Within r²SCAN+rVV10, Pt5InAs in P4/mmm is found to have a formation energy of -0.40 eV per atom.
Dy2Mo2O7 in Fd-3m was studied in DFT-r2SCAN, where its formation energy equals -2.92 eV per atom.
Within r²SCAN+U, HoFeO₃ perovskite is found to have a formation energy of -2.91 eV per atom. In the lab, HoFeO3 (Pnma) shows a formation enthalpy of -1364 kJ/mol (298.15 K, solid-state electrochemical cells and DSC).
Within DFT-r2SCAN, Hf6RuGa2 in P-62m is found to have a formation energy of -0.43 eV per atom.
NaIrS2 in R-3m was studied in DFT-r2SCAN, where its formation energy equals -0.85 eV per atom.
Within HSEsol, rhombohedral Zn₃In₂Te₆ in R3 is found to have a formation energy of -0.50 eV per atom.
SrV4O9 in P4/n was studied in DFT-r2SCAN, where its formation energy equals -2.78 eV per atom.
Within r²SCAN+rVV10, cubic Ca₃SbN in Pm-3m is found to have a formation energy of -1.33 eV per atom.
monoclinic InAsTe₃ in P2₁/m was studied in r²SCAN+rVV10, where its formation energy equals -0.19 eV per atom.
LiAsO3 in R3c was studied in DFT-r2SCAN, where its formation energy equals -1.57 eV per atom.
Within DFT-HSE06, orthorhombic NiSO₄ in Cmcm is found to have a formation energy of -1.50 eV per atom. In experiments on it, the formation enthalpy is -213 kcal/mol (298 K, dissociation pressure).
Ti4AlSb2 in I4/mcm was studied in DFT-r2SCAN, where its formation energy equals -0.51 eV per atom.
Within rev-vdW-DF2, monoclinic As₂Se₂S in C2/m is found to have a formation energy of -0.14 eV per atom.
Within DFT-r2SCAN, monoclinic Li₂Ta₃N₅ in C2/m is found to have a formation energy of -1.30 eV per atom.
Within r²SCAN+rVV10, CdZn4Se4S in Imm2 is found to have a formation energy of -0.82 eV per atom.
rhombohedral Cu₃FeS₈ in R-3 was studied in r²SCAN+rVV10, where its formation energy equals -0.29 eV per atom.
SrCaMgAs2 in Cmc21 was studied in r²SCAN+rVV10, where its formation energy equals -1.30 eV per atom.
Nb3Al3C in Fd-3m was studied in DFT-r2SCAN, where its formation energy equals -0.51 eV per atom.
monoclinic RbCr₃O₈ in C2/m was studied in DFT-HSE06, where its formation energy equals -1.77 eV per atom.
Within DFT-r2SCAN, orthorhombic Mg₂InPN₄ in Pmn2₁ is found to have a formation energy of -0.86 eV per atom.
Within r²SCAN+rVV10, Sr5Bi2Te2S6 in P-3m1 is found to have a formation energy of -1.76 eV per atom.
Within DFT-r2SCAN, orthorhombic SrLu₂O₄ in Pnma is found to have a formation energy of -3.63 eV per atom.
Within DFT-r2SCAN, Sr3Al2O6 in I4/mmm is found to have a formation energy of -3.17 eV per atom. When Sr3Al2O6 (Pa-3) is measured, the formation enthalpy is -3.3303 eV/atom (298 K).
Sc3IrC4 in C2/m was studied in DFT-r2SCAN, where its formation energy equals -0.63 eV per atom.